Simulation summary

compound & symmetry & system & method & atomic volume [Å³/atom] & experiment \\
\hline
Sn$_7$S$_2$Se$_2$Te$_3$ & #12 & - & DFT (PBEsol) & 27.5 & - \\
YbNaSe$_2$ & #194 & - & HSE06 hybrid DFT & 25.0 & YbNaSe2 (R-3m): volume 24.67 Å³/atom (298 K, diffraction) \\
Ag4Cl2IBr & C2 & - & DFT (PBEsol) & 28.2 & - \\
CdHgSSe & Ima2 & +1% biaxial strain in the (001) plane & PET-OMAD-S (machine-learned potential) & 26.8 & - \\
In2Ga3Al3As8 & P3m1 & P3m1 order with 40% unlike pairs & PET-MAD-S 1.6+D3(BJ) (machine-learned potential) & 23.9 & - \\
Pb5SnSe6 & P-3m1 & - & HSE06 hybrid DFT & 29.0 & - \\
Al$_2$Co$_2$Y & #139 & - & MACE-MPA-0 (machine-learned potential) & 16.1 & - \\
PbCaBa & #62 & -0.5% isotropic strain within the (100) plane & SevenNet-l3i5+D3(BJ) (machine-learned potential) & 37.8 & - \\
Sn$_3$SeTe$_2$ & #164 & - & r2SCAN meta-GGA & 30.5 & - \\
GaSe & Pnnm & - & DFT-LDA & 22.2 & GaSe (P63/mmc): volume 24.24 Å³/atom (diffraction) \\
lead metastannate & #140 & - & AM05 & 13.8 & PbSnO3 (Fd-3m): volume 15.39 Å³/atom (diffraction) \\
ZnFeSc$_4$ & #123 & - & DFT (PBEsol) & 19.0 & - \\
Sn$_3$AgAu$_4$Sr$_2$ & #115 & -1% isotropic strain within the (001) plane & DFT (PBEsol) & 23.8 & - \\
SnFeLaN & #129 & spins antiparallel between neighbouring (110) planes & r2SCAN meta-GGA & 18.8 & - \\
Cr$_5$Ta$_3$ & #123 & - & DFT (PBEsol) & 13.6 & - \\
TbNaSe$_2$ & #166 & -1.5% isotropic strain within the (11$\bar{2}$0) plane & MACE-MPA-0 (machine-learned potential) & 25.8 & - \\
ordered CaHg$_3$S$_{2.5}$Se$_{1.5}$ & #156 & - & r2SCAN meta-GGA & 28.7 & - \\
Na4SrAs2 & R-3m & - & PET-MAD-S 1.6 (machine-learned potential) & 25.4 & - \\
ordered In$_{0.2}$Al$_{0.8}$As$_{0.8}$Sb$_{0.2}$ & #119 & - & GFN1-xTB (tight binding) & 23.2 & - \\
SnTiO3 & I4/m & - & DFT (PBEsol) & 14.1 & - \\
MnAg$_2$GeSe$_4$ & #121 & - & DFT (PBEsol) & 24.5 & - \\
C8H6I4 & P-1 & at 4.5 GPa & rVV10 & 13.8 & - \\
SnZrHf$_4$N$_8$ & #38 & uniaxial [010] strain of -1.2% & SevenNet-l3i5 (machine-learned potential) & 12.1 & - \\
GaWCl$_6$ & #216 & - & PBEsol+SOC & 26.7 & - \\
PbTe & P63/mmc & - & r2SCAN meta-GGA & 43.1 & PbTe (Fm-3m): volume 29.18 Å³/atom (diffraction) \\
CuTa & #129 & - & DFT-LDA & 14.1 & - \\
Bi$_2$ScSe$_4$ & #166 & - & DFT-LDA & 24.9 & - \\
Ba$_3$Ge$_4$ & #65 & -1.5% isotropic strain within the (001) plane & DFT (PBEsol) & 29.8 & unstrained Ba3Ge4 (Cmmm): volume 31.12 Å³/atom (diffraction) \\
Ni$_4$PdPt$_3$ & #25 & - & DFT (PBEsol) & 12.8 & - \\
BaRh2Sn & P63/mmc & -1% biaxial strain in the (10-10) plane & DFT (PBEsol) & 24.2 & - \\
NaLaSn2O6 & P4/mmm & - & DFT (PBEsol) & 13.1 & - \\
BAl$_3$P$_2$As$_2$ & #35 & - & GFN1-xTB (tight binding) & 19.1 & - \\